Al2PSb in R3m, No. 160, uniaxial strain ε = -3% along [0001] / PET-MAD-S 1.6+D3(BJ) (machine-learned potential) / energy difference ΔE with respect to the unstrained lattice 7.963 meV/atom / uniaxial stress σ (positive in tension) -3.447 GPa
cubic lanthanum aluminium oxide in Pm-3m, No. 221, same cell size and shape as YAlO3 / DFT-PBE / average nearest-neighbor distance 2.008 Å / average distance from the La site to its 12 nearest neighbors 2.622 Å
aluminium nitride in P6_3/mmc, No. 194, at 3 GPa / rev-vdW-DF2 / mean atomic volume 14.0 Å^3/atom [expt.: AlN (P63mc) at ambient pressure: volume = 10.43 Å³/atom (diffraction)]
SnGeSi2O8 in P3, No. 143 / DFT-r2SCAN / harmonic average of the effective mass of holes over crystal directions 2.556 m₀